Computed values

Crystal	Symmetry	Case	Functional	Remark	Result	measured
monoclinic AlNbN2Br2	No. 6	+1% biaxial strain in the (100) plane	GLLB-SC	-	theoretical smallest direct gap 3.140 eV	-
calcite-type vanadium borate	-	+1% biaxial strain in the (0001) plane	GGA-PBEsol	-	net magnetic moment 0.40 μB per atom	unstrained VBO3 (R-3c): saturation moment per atom 0.362 μB (single crystal, static magnetisation)
ZrVSi2	Pmmm	-	MACE-MPA-0 (machine-learned potential)	-	volume 15.4 Å³ per atom	-
tetragonal Cd2TeSe	No. 115	-1.2% biaxial strain in the (110) plane	r²SCAN	-	volume 31.7 Å³ per atom	-
Hf3ZrSe7Te	-	2D form	GGA-PBE	doubtful	work function 4.98 eV	-
cubic magnesium phosphide (Mg3P2)	No. 224	-1.5% biaxial strain in the (111) plane	SevenNet-0 (machine-learned potential)	without LO-TO splitting	highest zone-center phonon frequency 329 cm⁻¹	-
WMo3S5Se3	Cm	+1.5% biaxial strain in the (100) plane	PBE+D3(BJ)	-	energy relative to the unstrained cell 6.477 meV/atom; mean in-plane stress, positive in tension 3.706 GPa	-
tetragonal Ru2PtNi	No. 99	-2.4% biaxial strain in the (001) plane	GGA-PBEsol	-	theoretical band gap 0.00 eV	-
orthorhombic HfVTi2Si4	No. 25	-	GGA-PBEsol	-	density of states within about 0.2 eV of the Fermi level 0.555 states/eV per atom	-
tetragonal RuCoAl2	No. 123	at 6 GPa	r²SCAN	-	volume 12.0 Å³ per atom	-
tetragonal lead chloride (PbCl2)	No. 136	-	MACE-MPA-0 (machine-learned potential)	-	volume 34.7 Å³ per atom	PbCl2 (Pnma): volume 25.91 Å³/atom (diffraction)
orthorhombic ZrNbMn	No. 74	+1.6% uniaxial strain along [001], other dimensions held	GGA-PBE	-	mean distance to the nearest neighbour 2.736 Å; shortest distance from Nb to its first shell of neighbours 2.628 Å; longest distance from Nb to its first shell of neighbours 3.102 Å	-
SiC	R-3m	+1.6% uniaxial strain along [11-20]	MEAM (force field)	-	lowest optical phonon at the zone centre (negative if imaginary) 324.0 cm⁻¹	-
WPb2	P6222	at 1 GPa	EAM (force field)	-	volume 25.7 Å³ per atom	-
MoC	F-43m	-	GGA-PBE	-	volume 13.0 Å³ per atom	-
NbW2S5Se	-	sheet, +1.5% uniaxial strain along a shortest lattice vector	GGA-PBEsol	doubtful	work function 5.81 eV	-
orthorhombic MoReS2Te2	No. 44	+1% biaxial strain in the (010) plane	GGA-PBE	-	theoretical band gap 0.00 eV	-
hexagonal NbMoN2Br2	No. 187	-	PBE+D3(BJ)	-	volume 15.2 Å³ per atom	-
tetragonal PtFe3	No. 123	-	MACE-MPA-0 (machine-learned potential)	without LO-TO splitting	highest zone-center phonon frequency 239 cm⁻¹	-
Sr2Cu3O4Cl2	I4/mmm	-	GGA-PBEsol	-	formation energy -1.58 eV per atom	-
monoclinic WO3	P21/c	+0.8% uniaxial strain along [001]	GGA-PBE	doubtful: the cells may differ in a second way, such as a distortion that only some of them made, so their differences needn't come from the stated change	volume 14.4 Å³ per atom	unstrained WO3 (P21/c): volume 13.22 Å³/atom (diffraction)
gallium telluride (GaTe)	-	2D form	DFT-LDA	-	electron affinity 3.90 eV	-
PbMg2SSe2	P-3m1	-	PET-OMAD-S (machine-learned potential)	-	bulk modulus 61 GPa	-
chalcopyrite LiInSe2	I-42d	-	rev-vdW-DF2	-	theoretical band gap 1.58 eV	LiInSe2 (Pna21): band gap 2.83 eV (298 K)